First-principles data

| Formula | Symmetry | System | Functional | Remark | Result | expt. |
|---|---|---|---|---|---|---|
| CPTa2 | P63/mmc, No. 194 | - | DFT-PBEsol | - | density of states within about 0.2 eV of the Fermi level 0.293 states/eV per atom; shear modulus (Hill average) 161.6 GPa; Young's modulus (Hill average) 400.6 GPa; elastic constant C11 416.2 GPa; elastic constant C12 129.2 GPa; elastic constant C13 194.8 GPa | - |
| vanadium nitride | P-6m2, No. 187 | lattice fixed to that of TaN | DFT-PBEsol | doubtful | density of states within about 0.2 eV of the Fermi level 0.181 states/eV per atom | - |
| B6N5P | R3 | -3.6% biaxial strain in the (0001) plane, other dimensions held | GLLB-SC | - | mean electron mass 0.41 m_e | - |
| GeO4Si | Cmmm, No. 65 | +3% equibiaxial strain in (001) | GW (G₀W₀@PBEsol) | - | computed band gap 5.1 eV | - |
| BaPbHf2O6 | P4/mmm | +0.8% biaxial strain in the (001) plane | DFT-PBEsol | - | energy relative to the unstrained cell 1.960 meV/atom; mean in-plane stress, positive in tension 3.025 GPa | - |
| BaFeSi | P21/c, No. 14 | - | DFT-PBE | - | largest spin moment on one atom 1.830 μB | - |
| NaPdSi2 | Cmcm, No. 63 | - | PET-OMat-S (machine-learned potential) | - | lowest optical phonon at the zone centre (negative if imaginary) 58.05 cm⁻¹ | - |
| GeSc2Se2Te2 | - | two-dimensional crystal | rVV10 | doubtful | ionization energy 5.9 eV | - |
| cubic zirconia | Fm-3m, No. 225 | - | HSE06@PBE | - | computed smallest direct gap 5.669 eV | ZrO2 (monoclinic, P21/c): smallest direct gap 5.3 eV (electron energy loss spectroscopy) |
| Al2GaN4Y | P3m1, No. 156 | lattice fixed to that of InGaAl2N4 | PET-MAD-S 1.6 (machine-learned potential) | - | lowest optical phonon at the zone centre (negative if imaginary) 53.82 cm⁻¹ | - |
| Lu2SSe2 | P-6m2, No. 187 | - | DFT-PBE | - | computed smallest direct gap 1.732 eV | - |
| rock-salt hafnium carbide | Fm-3m, No. 225 | - | SevenNet-0 (machine-learned potential) | - | shear modulus (Hill average) 151.9 GPa; Young's modulus (Hill average) 380.6 GPa; elastic constant C11 540.9 GPa; elastic constant C12 114.6 GPa; elastic constant C44 120.8 GPa; Poisson's ratio (Hill average) 0.253 | shear modulus 179 GPa (ceramic, 298 K, self-bonded sintered compact), Young's modulus 460 GPa, C11 500 GPa (B1 NaCl, 298 K), C12 114 GPa (B1 NaCl, 298 K), C44 180 GPa, Poisson's ratio 0.166 (ceramic) |
| delafossite CoO2Pd | R-3m, No. 166 | - | DFT-PBE | - | volume 11 Å³/atom | - |
| 4H-silicon carbide | - | - | HSE06@PBE | - | computed band gap 3.2 eV | band gap 3.2 eV (4H, scanning tunnelling spectroscopy) |
| Al3InO6 | R3, No. 146 | - | DFT-PBEsol | - | volume 9 Å³/atom | - |
| hafnium nitride | Fm-3m, No. 225 | lattice fixed to that of NbN | DFT-PBEsol | doubtful | mean Fermi velocity 11.83 10⁵ m/s | - |
| CsLuS2 | P63/mmc, No. 194 | (0001)-plane biaxial strain: +3%, cell clamped out of plane | DFT-PBEsol | - | computed smallest direct gap 2.742 eV | - |
| O8Ti3Zr | Cm, No. 8 | [100] axis strained uniaxially by +3% | PET-MAD-S 1.6+D3(BJ) (machine-learned potential) | - | volume 12 Å³/atom | - |
| C2SiTi | P3m1, No. 156 | [11-20] axis strained uniaxially by -2.4% | optB88-vdW | - | computed smallest direct gap 0.812 eV | - |
| molybdenum mononitride | P63/mmc, No. 194 | -0.8% equibiaxial strain in (0001) | DFT (LDA) | - | computed band gap 0.0 eV | unstrained MoN (P63mc): band gap 0 eV (a metal, no gap) |
| LaSbTe | P4/nmm, No. 129 | (110)-plane biaxial strain: +1.6%, cell clamped out of plane | DFT-PBE | - | mean distance to the nearest neighbour 3.218 Å; shortest distance from Te to its first shell of neighbours 3.262 Å; longest distance from Te to its first shell of neighbours 3.441 Å | - |
| Al3NO3 | R-3m | +2% uniaxial strain along [0001], other dimensions held | TASK | - | computed band gap 6.2 eV | - |
| Ge3Si7 | Cm, No. 8 | - | GFN1-xTB (tight binding) | - | mean electron mass 0.33 m_e | - |
| scheelite-type silver pertechnetate | I41/a, No. 88 | - | DFT-PBEsol | - | mean electron mass 1.05 m_e | - |
| Co5Pd | R32, No. 155 | [1-100] axis strained uniaxially by -3% | DFT-PBEsol | - | net moment 1.4 μB/atom | - |
| rock-salt tin antimonide | Fm-3m, No. 225 | [001] axis strained uniaxially by -0.5% | DFT-PBEsol | - | volume 28 Å³/atom | unstrained SnSb (Fm-3m): volume 28.79 Å³/atom (diffraction) |
| C2SiW | Pm, No. 6 | under uniaxial strain of +1.5% in the [010] direction, other dimensions fixed | PW91 | - | density of states within about 0.4 eV of the Fermi level 0.359 states/eV per atom | - |
| wurtzite MgS | P63mc | - | DFT-PBEsol | - | lattice constant a 4.026 Å; lattice constant c 6.418 Å; density 2.078 g/cm³; mean distance to the nearest neighbour 2.444 Å; shortest distance from S to its first shell of neighbours 2.444 Å; longest distance from S to its first shell of neighbours 2.452 Å | MgS (Fm-3m): density 2.68 g/cm³ (pycnometry) |
| HfO5W | Pmn21, No. 31 | - | DFT-r2SCAN | doubtful | hole mass (harmonic mean over directions) 3.468 m_e | - |
| GeHf2O8Ta | Pmm2, No. 25 | - | WC | - | density of states within about 0.4 eV of the Fermi level 0.172 states/eV per atom | - |
| SrPbO2 | P4/mmm | - | DFT-r2SCAN | - | mean electron mass 0.13 m_e | - |
| CoFeNiPd | Pmm2, No. 25 | - | DFT-PBEsol | - | density 9.854 g/cm³; mean distance to the nearest neighbour 2.482 Å; lattice constant a 2.601 Å; lattice constant b 3.446 Å; lattice constant c 5.262 Å; mean distance from the Pd site to its 12 nearest neighbours 2.591 Å | - |